Q: What does DFT-HSE06 give for BiMnO4 (010) (Cmmm, No. 65) (thickness t = 13.5 Å)?
A: The total magnetic moment per atom is 0.50 μB/atom.

Q: What does DFT-HSE06 give for V2NiO6 (010) (Amm2, No. 38) (thickness t = 10.7 Å)?
A: The ionization potential (IP) is 8.61 eV.

Q: What does DFT-PBEsol give for the (11-20) surface of Mn2Co2SiGe (P-6m2) (6.0 Å film)?
A: The total magnetic moment per atom is 1.09 μB/atom.

Task: estimate the MACE-MPA-0 (machine-learned potential) result for Al8Pt6Si (R-3, No. 148).
Answer: volume 16.0 Å3/atom

Q: What does r²SCAN+rVV10 give for 2H-NbSe2 (P63/mmc)?
A: The a-axis lattice constant is 3.463 Å and the unit cell dimension c is 12.99 Å.
Experimentally, it has a = 3.446, c = 12.554 Å (powder X-ray diffraction).

Task: estimate the DFT-HSE06 result for K3BAs2 (C2/c, No. 15).
Answer: a-axis lattice constant 9.717 Å, cell length b 9.130 Å and unit cell dimension c 9.138 Å

Q: What does DFT-PBEsol give for an Er atom occupying a Sr lattice site in K2NiF4-type TiSr2O4 (1 out of 10)?
A: The substitution energy E_sub is -0.39 eV.

Q: What does DFT (LDA) give for a Sn atom occupying a Ge lattice site in ZrLaGe (I4/mmm, No. 139) (1 out of 10) (remark: doubtful: it includes the strain energy of another functional's geometry)?
A: The substitution energy E_sub is 0.39 eV.

Task: estimate the DFT-HSE06 result for InMgCa (001) (Pnma, No. 62) (thickness t = 13.1 Å).
Answer: work function φ 3.18 eV

Q: What does r²SCAN+rVV10 give for La2NiRuO6 (P21/c)?
A: The largest local spin magnetic moment μ_spin is 1.660 μ_B.

Q: What does HSEsol+SOC give for ZrGe (Cmcm, No. 63)?
A: The computed energy gap is 0.00 eV.
In experiments on ZrGe (Pnma), the band gap is 0 eV (metallic, no gap).

Task: estimate the r²SCAN+SOC result for a neutral Nb vacancy (next to 4 C) in AlNbCN (P3m1) (36-atom cell).
Answer: density of states within about 0.4 eV of the Fermi energy 0.316 states/eV per atom

Q: What does PET-MAD-S 1.6 (machine-learned potential) give for GaHf2N (P6_3/mmc, No. 194)?
A: The single-crystal elastic constant C44 is 123.5 GPa, the Poisson's ratio (Voigt–Reuss–Hill average) is 0.209, the longitudinal sound speed in the polycrystalline material is 5.029 km/s, the transverse sound velocity v_t of the polycrystalline aggregate is 3.049 km/s and the Debye temperature (elastic) is 402.5 K.

Task: estimate the OFR2 result for Ba2MgBiO6 (Fm-3m).
Answer: density of states within about 0.4 eV of the Fermi energy 0.735 states/eV per atom

Q: What does PET-OMAD-S (machine-learned potential) give for a Sb atom occupying a Ge lattice site in AgMg2GeTe4 (I-42m, No. 121) (1 out of 5)?
A: The substitution energy E_sub is 0.26 eV.

Task: estimate the DFT-r2SCAN result for Mn substituting for Mg (next to 4 In and 8 Mg) in Mg6InAl (P4/mmm) (1 in 24).
Answer: substitution energy E_sub 0.28 eV

Task: estimate the DFT-r2SCAN result for the (001) surface of KAsF6 (C2/m) (12.6 Å film).
Answer: ionization potential (IP) 10.15 eV

Task: estimate the DFT-PBEsol result for a neutral Pt monovacancy in ZnPt2Ir (Cmmm, No. 65) (32-atom supercell, referenced to the pure elements).
Answer: defect formation enthalpy ΔH_f 2.03 eV

Q: What does r²SCAN+SOC give for B2 AlGd (110) (Pm-3m, No. 221) (thickness t = 7.6 Å) (remark: doubtful: it includes the strain energy of another functional's geometry)?
A: The surface energy σ is 1.04 J m-2.

Q: What does MACE-MPA-0 (machine-learned potential) give for a neutral Ni monovacancy (next to 2 Ag, 7 Co and 3 Ni) in AgNi3Co4 (P2/m, No. 10) (32-atom supercell, referenced to the pure elements)?
A: The defect formation enthalpy ΔH_f is 1.44 eV.

Q: What does DFT-r2SCAN give for TlRbS (11-20) (P3m1, No. 156) (thickness t = 8.6 Å)?
A: The CBM depth below vacuum is 1.60 eV.

Task: estimate the vdW-DF-cx result for the (100) surface of TaCo2Ni (I-4m2) (7.2 Å film).
Answer: work function φ 4.23 eV

Q: What does DFT-HSE06 give for a Zn atom occupying a Pd lattice site (site 2 of 2) in PdCa2 (P31m, No. 157) (1 out of 9)?
A: The substitution energy E_sub is 1.29 eV.

Q: What does DFT-PBEsol give for zircon-type ScAsO4?
A: The computed largest spacing between adjacent energy levels near the Fermi level is 3.629 eV and the computed energy separation between the highest filled and lowest empty states is 3.629 eV.

Task: estimate the DFT-PBEsol result for Pb7GaS4Te4 (Cm, No. 8) (two dopants in close proximity).
Answer: a-axis lattice constant 14.78 Å, cell length b 16.62 Å, unit cell dimension c 10.64 Å and shortest Ga–Ga distance 3.340 Å

Task: estimate the r²SCAN+rVV10 result for the (100) surface of TiPdNiAu (I-4m2) (5.8 Å film).
Answer: surface energy σ 2.42 J m-2

Task: estimate the DFT-HSE06 result for the (110) surface of Cd2SeTe (Pmc21) (11.5 Å film).
Answer: surface energy σ 0.24 J m-2

Q: What does HSE06+D3 give for a two-dimensional structure of ordered InSe0.75S0.25 (Pm, No. 6) (thickness 1 layer)?
A: The computed lowest direct bandgap is 2.490 eV.

Q: What does vdW-DF-C09 give for a Pb atom occupying an In lattice site in InSrB2O6 (R-3, No. 148) (1 out of 4)?
A: The density of states within about 0.4 eV of the Fermi energy is 0.429 states/eV per atom.

Q: What does r²SCAN+D3(BJ)-ATM give for MgLiFrTe2 (I-4m2, No. 119)?
A: The m_e* is 0.38 m_0.

Task: estimate the HISS result for WYO4 (010) (C2/c, No. 15) (thickness t = 5.5 Å) (remark: doubtful: the cell's symmetry or starting geometry may have kept it from a lower structure).
Answer: density of states within about 0.2 eV of the Fermi energy 0.309 states/eV per atom

Task: estimate the optB88-vdW result for a Zn atom occupying a Cu lattice site (next to 4 Al, 4 Cu and 3 Ir) in Al3Cu4Ir3 (P-1, No. 2) (1 out of 12).
Answer: density of states within about 0.4 eV of the Fermi energy 0.474 states/eV per atom